[VASP (RPBE)] bimetallic Pt-on-Pd(111) system at an imposed strain ε = −2%: lowest swap energy with the first subsurface layer = 0.05 eV, residual of OH from the linear scaling relationship (LSR) = 0.30 eV, overpotential for the oxygen reduction reaction = 0.501 V, overpotential for the hydrogen evolution reaction = 0.18 V
[r2SCAN] TiAs (P63/mmc, hexagonal), (10-10) surface: surface energy σ = 1.16 J m-2
[r2SCAN] scheelite-type HfSiO4 (I41/a, tetragonal): E_f = -3.40 eV per atom [experiment: HfSiO4 (I41/amd): formation enthalpy = -2050 kJ/mol (powder, 298 K, drop solution calorimetry)]
[r2SCAN] Al20Mg2Sc (Amm2, orthorhombic), NM calculation: volume per atom = 16.6 Å³/atom
[our DFT code (PBEsol)] Si: the Si(001) surface with 1 C, 1 O and 2 H added, structure 3dff55: E − E_start = 0.84 eV
[r2SCAN] Be3CaO4 (Ama2, orthorhombic): calculated density = 2.83 g/cc, E_compound − E_competing phases = 65 meV/atom, atomization energy per atom = 6.08 eV per atom
[VASP (mBJ)] 30 um 3C-Al3GaN4 with 2E15/cm3 doping: VBR = 9190 V, tunneling current density at breakdown (log10) = -14.7 A/cm², electric field for an electron ionisation coefficient of 10⁴ cm⁻¹ = 4.13 MV/cm, threshold energy for hole-initiated impact ionization = 5.46 eV
[PET-OMat corrected by r²SCAN+rVV10, by classical dynamics] TbNa3Cl6 (P21/c, monoclinic), element: Na, temperature: 600, vacancies: 2: log10 of the Na tracer diffusion coefficient (or its upper bound) at 600 K with 2% Na vacancies, from MD with a DFT-corrected potential = -6.75 cm²/s, log₁₀ σ_Na (ionic, 600 K, 2% of Na sites vacant, value or upper limit) = -1.97 log₁₀ of S/cm
[r²SCAN+rVV10] defect chalcopyrite CdGa2S4 (I-4), neutral Cd vacancy, Cd-rich: E_form = 4.14 eV
[r²SCAN+rVV10] Zn3LaP3 (Pnma, orthorhombic): E_f = -0.76 eV per atom
[r2SCAN] MgAu2Ga (P63/mmc), (10-12) surface: surface energy σ = 0.97 J m-2
[r2SCAN] GaPt2Zr2Sb (I-42d, tetragonal): volume per atom = 20.7 Å³/atom
[r²SCAN+rVV10] BaSnF4 (P4/nmm): calculated density = 5.49 g/cc, E_compound − E_competing phases = -40 meV/atom, atomization energy per atom = 4.93 eV per atom [experiment: density = 5.15 g/cm³ (tetragonal, X-ray density)]
[r²SCAN+rVV10] Pd2YP2 (I4/mmm, tetragonal): E_f = -1.03 eV per atom
[HSE06] Cu2BaSeS (I4mm, tetragonal): calculated minimum vertical gap between the valence and conduction bands = 1.32 eV
[HSE06] β-MoZnO4: calculated bandgap energy = 3.55 eV [experiment: optical gap = 3.17 eV (at an unstated temperature, by optical absorption, on a powder of microcrystals)]